GGA-PBEsol run on BaAlAu2Ga (I-4m2), at the lattice parameters of BaMgAu2Ga finished: computed bandgap = 0.00 eV
HSE06 run on Sc7InO12 (Pm) finished: computed bandgap = 4.29 eV
TASK run on Ca2C (Fm-3m) finished: computed bandgap = 0.62 eV
HISS run on BaMg2InGa (Fmm2) finished: computed bandgap = 0.00 eV
PBE0 run on Rb2Zn2AsSb (P-6m2) finished: computed bandgap = 0.99 eV
r²SCAN run on B2 RuAl (Pm-3m), (110) biaxial strain, ε = -1.5% finished: computed bandgap = 0.00 eV; vs expt.: unstrained RuAl (Pm-3m): band gap 0 eV (metallic, no gap)
LDA run on V2Al3 (C2/m), +1% axial strain in the [001] direction finished: computed bandgap = 0.00 eV
HSE06 run on CsSrInBr6 (P312) finished: computed bandgap = 4.09 eV
HSE06 run on Au2Al2Se3S (P1) finished: computed bandgap = 1.49 eV
PBEsol+D3(BJ) run on SiAsH (R3m) finished: computed bandgap = 1.81 eV
LDA run on PdNiGa2 (P4/mmm) finished: computed bandgap = 0.00 eV
rVV10 run on HfZrSe2Te2 (C2/m), (100) biaxial strain, ε = -2.4% finished: computed bandgap = 0.00 eV
HSE06 run on Ba3La4O9 (R3) finished: computed bandgap = 4.28 eV
rSCAN run on cubic Laves phase TiCo2, (110) biaxial strain, ε = +2% finished: computed bandgap = 0.00 eV
GGA-PBEsol run on Ta2NbSi (Ama2), +0.5% biaxial strain in the (010) plane finished: computed bandgap = 0.00 eV
r²SCAN run on K2Mg2AsSb (P4mm) finished: computed bandgap = 1.58 eV
HSE06 run on α-AgGaO2 (R-3m) finished: computed bandgap = 2.03 eV; vs expt.: band gap 2.4 eV (α)
rev-vdW-DF2 run on Zr2Ti4CuAgN2 (I4/mmm) finished: computed bandgap = 0.00 eV
r²SCAN run on PbBrI (P21/m) finished: computed bandgap = 2.84 eV
GGA-PBEsol run on K2GaBC2 (C2/m) finished: computed bandgap = 0.00 eV
HSE06 run on Ru2PtNi (P4mm) finished: computed bandgap = 0.00 eV
HSE06 run on wurtz-stannite Cu2CdSiS4, at p = 2.5 GPa finished: computed bandgap = 2.45 eV; vs expt.: Cu2CdSiS4 (orthorhombic, Pmn21) at ambient pressure: band gap 2.45 eV
vdW-DF run on ScTaO4 (P2/c), at the lattice parameters of ScBiO4 finished: computed bandgap = 3.63 eV
HSE06 run on In2Al2PAs3 (P3m1) finished: computed bandgap = 1.55 eV
HSE06 run on SrPt2Zn3 (P6/mmm), +3.38% shear strain between [11-20] and [1-100] finished: computed bandgap = 0.00 eV
HSE12 run on NaLiNb2S4 (P-3m1) finished: computed bandgap = 1.29 eV
HSE06 run on CsTaN2 (I-42d) finished: computed bandgap = 3.23 eV; vs expt.: CsTaN2 (Fd-3m): band gap 2.2 eV (powder, diffuse reflectance)
AM05 run on Sn3TeSeI2 (Cm) finished: computed bandgap = 0.71 eV
HSE06 run on K2HfBrI5 (I4mm) finished: computed bandgap = 2.95 eV
HSE06 run on In4Ga2As3PSb2 (P1) finished: computed bandgap = 0.37 eV
r2SCAN-L run on TiSnPtS6 (P3m1) finished: computed bandgap = 0.41 eV
GGA-PBEsol run on dhcp Pd (P63/mmc), +0.8% uniaxial strain along [11-20] finished: computed bandgap = 0.00 eV; vs expt.: unstrained Pd (phase not stated): band gap 0 eV (a metal, no gap)